Calculated properties

1. Fe2Co5 in C2/m, no. 12, (100) face, t_film = 11.8 Å: MACE-MPA-0 (machine-learned potential) surface energy γ 2.64 J m⁻²
2. Sr2PdO3 in Immm, (001) surface, 19.1 Å film: DFT-PBEsol surface energy γ 0.67 J m⁻²
3. α-ZrSi in Pnma, no. 62, (001) face, t_film = 10.6 Å: DFT (LDA) workfunction 4.10 eV
4. GaSc2N3 in P3m1, no. 156, neutral Ga monovacancy (site 1 of 2), 36-atom simulation cell: DFT-PBE net spin magnetization integrated over the cell 3 Bohr magnetons, highest spin magnetic moment among all atomic sites 0.576 Bohr magnetons
5. MgZnSi2O6 in R3: DFT-PBE directional harmonic mean hole mass ⟨1/m_h*⟩⁻¹ 2.788 mₑ, Hill shear modulus 102.9 GPa, polycrystalline Young's modulus (Hill) 263.0 GPa, max. Γ phonon freq. (computed cell) 783.0 cm-1, ZnSiO3–MgSiO3 mixing energy (R32 endmembers as reference) -9.586 meV atom⁻¹, ν (Hill average) 0.278
6. MgCdSSe in P3m1, (11-20) surface, 12.5 Å film: DFT-PBEsol surface energy γ 0.40 J m⁻²
7. Al3GaO6 in Cm, no. 8: HSEsol calculated width of the largest electronic gap close to E_F 5.668 eV, calculated gap between the highest occupied and lowest unoccupied levels 5.668 eV [observed: Al3GaO6 (alloy, R-3c): band gap 7.88 eV (film, XPS energy-loss onset)]
8. Ta3Mo3Al2C4 in P3m1, no. 156: PW91 density of states within about 0.4 eV of the Fermi energy 0.494 states/eV per atom
9. GeBi2S2Te2, P substituting for S (6-fold site) in a sheet, 1 in 8: DFT-PBE (remark: doubtful: the moment doesn't fit the electron count, so bands are partly filled on this k-mesh) calculated width of the largest electronic gap close to E_F 0.238 eV, calculated gap between the highest occupied and lowest unoccupied levels 0.000 eV
10. CuCrSe2 in R3m, no. 160: DFT (r2SCAN) highest spin magnetic moment among all atomic sites 3.130 Bohr magnetons
11. Ta2Nb2V2C5N in Pm, no. 6: DFT-PBE density of states within about 0.4 eV of the Fermi energy 0.471 states/eV per atom
12. TiIrSi2 in P21/m: DFT (r2SCAN) density of states within about 0.2 eV of the Fermi energy 0.478 states/eV per atom
13. MgO, (001) face, t_film = 4.2 Å: DFT-PBEsol surface energy γ 1.01 J m⁻² [observed: surface energy 1.2 J/m² (rock-salt, (001) face)]
14. Si5C3Ge2 in C2, no. 5, neutral C antisite on the Ge site, relative to the pure elements, supercell of 30 atoms: DFT (LDA) (remark: doubtful: it includes the strain energy of another functional's geometry) E_form 0.60 eV
15. rock-salt LiCl in Fm-3m, no. 225, (110) face, t_film = 10.7 Å: HSE06+D3(BJ) ionisation energy 7.69 eV
16. inverse spinel Mg2SnO4 in Imma, no. 74, Al atom occupying a Sn lattice site, 1/4 substitution: PET-OMat-S (machine-learned potential) substitution energy E_sub -1.39 eV
17. Mg2PCl in P-6m2, no. 187, (11-20) face, t_film = 6.7 Å: PBE0@PBE calculated direct band gap 3.283 eV
18. chalcopyrite AgGaTe2: PET-MAD-S 1.6+D3(BJ) (machine-learned potential) mean atomic volume 30.2 Å³/atom [observed: volume 29.51 Å³/atom (diffraction)]
19. TiPt8 in I4/mmm, no. 139: MEAM (force field) mean atomic volume 15.2 Å³/atom [observed: volume 14.96 Å³/atom (diffraction)]
20. Sc2SnO5, (001) thin film, ca. 10 Å thick, in the ordered crystal's own setting, outermost O sites occupied by Se: hybrid DFT (HSE06) EA 5.09 eV
21. Al3PAs2 in P3m1, neutral P-on-Al antisite (next to 1 As and 3 P), under +1.2% of biaxial strain in the (0001) plane ({111} on the underlying cubic axes), 24-atom cell: DFT-PBEsol mean radial shift ⟨Δr⟩ of the defect's first neighbours (negative if inward) -0.006 Å, maximum atomic displacement in the host lattice 0.084 Å
22. InGaP2 in Pmn2_1, no. 31: DFT-PBEsol unit-cell edge length a 3.989 Å, cell length b 8.020 Å, length of lattice vector c 5.650 Å, calculated density 4.529 g cm⁻³, mean nearest-neighbor separation 2.396 Å, min. internuclear distance 2.351 Å
23. Ni3Cu in I4/mmm: DFT-PBE density of states within about 0.2 eV of the Fermi energy 1.247 states/eV per atom, mean Fermi speed 2.112 10⁵ m/s, spin polarization P close to the Fermi level -68.40 %, highest spin magnetic moment among all atomic sites 0.557 Bohr magnetons
24. ZrTa2C3 in Pmmm, no. 47, neutral C monovacancy (site 1 of 4), 24-atom simulation cell: DFT (r2SCAN) density of states within about 0.4 eV of the Fermi energy 0.261 states/eV per atom
25. CuGaSTe in Pm: PBE+D3(BJ) density of states within about 0.2 eV of the Fermi energy 0.483 states/eV per atom
26. BN in P-6m2, no. 187, freestanding sheet, 4-layer slab: vdW-DF-cx cleavage energy E_cl 0.57 J m⁻²
27. CdHgSTe in P3m1: Stillinger-Weber (force field) mean atomic volume 29.1 Å³/atom
28. CrOCl, Se atom occupying a Cl lattice site in a sheet, x_Se = 25%: DFT (r2SCAN) calculated width of the largest electronic gap close to E_F 0.355 eV, calculated gap between the highest occupied and lowest unoccupied levels 0.355 eV
29. Th3Al2 in P4/mbm, no. 127, neutral native Th interstitial, 30-atom simulation cell: DFT (r2SCAN) maximum atomic displacement in the host lattice 3.281 Å
30. Zn2PI in R3m, sheet, 4 layers: HSE06+D3(BJ) (remark: doubtful: the run may have ended in a false, metastable or unconverged electronic or spin state) EA 2.70 eV
31. Zn4TeSSe2 in Cm, no. 8: Stillinger-Weber (force field) Hill shear modulus 33.79 GPa, polycrystalline Young's modulus (Hill) 88.71 GPa, max. Γ phonon freq. (computed cell) 420.4 cm-1, Zn2SSe–Zn2TeSe mixing energy (Cm endmembers as reference) 20.49 meV atom⁻¹
32. K2TaNbO6 in C2, no. 5, N atom occupying an O lattice site (site 1 of 5), 1/18 substitution: DFT-PBE net spin magnetization integrated over the cell 1 Bohr magnetons, highest spin magnetic moment among all atomic sites 0.242 Bohr magnetons